{"compound": "MgCaAsI", "space_group": "Pmm2, orthorhombic", "system": "+1.5% biaxial strain parallel to (001)", "method": "PBE+D3", "calculated min. direct gap [eV]": 1.358}
{"compound": "Sc2Ga2SbN5", "space_group": "I-4m2", "method": "DFT-r2SCAN", "calculated min. direct gap [eV]": 0.820}
{"compound": "lithium zinc tin selenide (Li2ZnSnSe4)", "space_group": "I-4, tetragonal", "method": "DFT-HSE06", "calculated min. direct gap [eV]": 2.427, "expt.": "Li2ZnSnSe4 (monoclinic, Pc): band gap 1.87 eV"}
{"compound": "hexagonal BN", "method": "GW (G₀W₀@PBE)", "calculated min. direct gap [eV]": 5.110, "expt.": "BN (hexagonal (h-BN), P63/mmc): smallest direct gap 6.45 eV (film, doped, 300 K, photocurrent excitation spectroscopy)"}
{"compound": "Al2In4P3Sb2As", "space_group": "Cm, monoclinic", "method": "RPBE", "calculated min. direct gap [eV]": 0.417}
{"compound": "ordered Mg0.2Zn0.8O", "space_group": "R3m, rhombohedral", "system": "+3% biaxial strain parallel to (0001)", "method": "DFT-PBE", "calculated min. direct gap [eV]": 0.863, "expt.": "Mg0.2Zn0.8O (alloy, Fm-3m): smallest direct gap 4.73 eV (film, abstract says band gap)"}
{"compound": "tetragonal TiBaO3", "space_group": "P4mm, tetragonal", "system": "-3.6% biaxial strain parallel to (001)", "method": "GW (G₀W₀@PBE)", "calculated min. direct gap [eV]": 4.443, "expt.": "unstrained TiBaO3 (tetragonal, P4mm): smallest direct gap 3.13 eV (single crystal, 298 K, from k^2 extrapolation, optical absorption edge)"}
{"compound": "rhombohedral Bi2Se3", "space_group": "R-3m", "method": "PBE+D3(BJ)", "remark": "doubtful: the gap is so narrow that the bands may be crossed or inverted", "calculated min. direct gap [eV]": 0.139, "expt.": "band gap 0.35 eV (rhombohedral alpha)"}
{"compound": "ordered AlP0.5As0.5", "space_group": "P3m1, trigonal", "system": "-2% biaxial strain parallel to (0001)", "method": "HSE06@PBE", "calculated min. direct gap [eV]": 2.867}
{"compound": "In3AlN4", "space_group": "R-3m", "method": "DFT-r2SCAN", "calculated min. direct gap [eV]": 1.331}
{"compound": "TiHfSi2O8", "space_group": "Pmmm, orthorhombic", "method": "DFT-HSE06", "calculated min. direct gap [eV]": 3.125}
{"compound": "zirconium nickel antimonide (Zr3Ni3Sb4)", "space_group": "I-43d, cubic", "method": "HSEsol", "remark": "doubtful: the step to a band edge, which was taken from another method's bands, may not hold here", "calculated min. direct gap [eV]": 0.927}
{"compound": "lead hafnium titanium oxide (Pb2HfTiO6)", "space_group": "P4/mmm, tetragonal", "method": "DFT-PBE", "calculated min. direct gap [eV]": 2.325}
{"compound": "Ta2O5", "space_group": "Pmmn", "method": "HSE06@PBE", "calculated min. direct gap [eV]": 4.694, "expt.": "Ta2O5 (Amm2): band gap 4.0 eV (powder, diffuse reflectance)"}
{"compound": "Rb2SnF6", "space_group": "P-3", "method": "DFT-PBE", "calculated min. direct gap [eV]": 5.203}
{"compound": "HgMg4Te5", "space_group": "I-4", "method": "HSE06@PBE", "calculated min. direct gap [eV]": 2.421}